NbMnPt14 (P4/mmm), Al-on-Pt substitution (site 1 of 5), substitution level 1/28; DFT (PBEsol); lattice parameter a 5.527 Å; lattice parameter c 7.831 Å; ⟨d_NN⟩ (dopant site, 12-fold coordination) 2.760 Å; volumetric strain based on volume per atom -0.263 %
Ti3SiO8 (Cm); DFT (r2SCAN); lattice parameter a 11.94 Å; lattice parameter b 3.653 Å; lattice parameter c 6.414 Å
WRu2Ni (P4/mmm); DFT (r2SCAN); lattice parameter a 3.819 Å; lattice parameter c 3.646 Å
La8GeSe7 (I4/mmm), S-on-Se substitution (site 2 of 2), substitution level 1/14; DFT (r2SCAN); lattice parameter a 8.656 Å; lattice parameter c 12.26 Å; ⟨d_NN⟩ (dopant site, 6-fold coordination) 2.988 Å; volumetric strain based on volume per atom -0.604 %
hexagonal YH3O3 (P63/m); DFT (r2SCAN); lattice parameter a 6.268 Å; lattice parameter c 3.530 Å; vs observed: a = 6.268, c = 3.547 Å (hexagonal)
alpha-cristobalite germanium oxide, Nb-on-Ge substitution, substitution level 1/8; DFT (r2SCAN); lattice parameter a 5.135 Å; lattice parameter c 7.171 Å; ⟨d_NN⟩ (dopant site, 4-fold coordination) 1.868 Å; volumetric strain based on volume per atom 7.018 %
Pt6Ni5Zn (Immm); DFT (PBEsol); lattice parameter a 3.822 Å; lattice parameter b 7.151 Å; lattice parameter c 11.44 Å; theoretical density 16.25 g/cm³; average nearest-neighbor distance ⟨d_NN⟩ 2.597 Å; closest atom–atom distance 2.593 Å
bowieite (rhodium sesquisulfide); DFT (r2SCAN); lattice parameter a 8.513 Å; lattice parameter b 6.005 Å; lattice parameter c 6.163 Å; theoretical density 6.367 g/cm³; average nearest-neighbor distance ⟨d_NN⟩ 2.325 Å; closest atom–atom distance 2.311 Å; vs observed: a = 8.462, b = 5.985, c = 6.138 Å (diffraction, on the paper's own axes), density 6.4 g/cm³ (orthorhombic)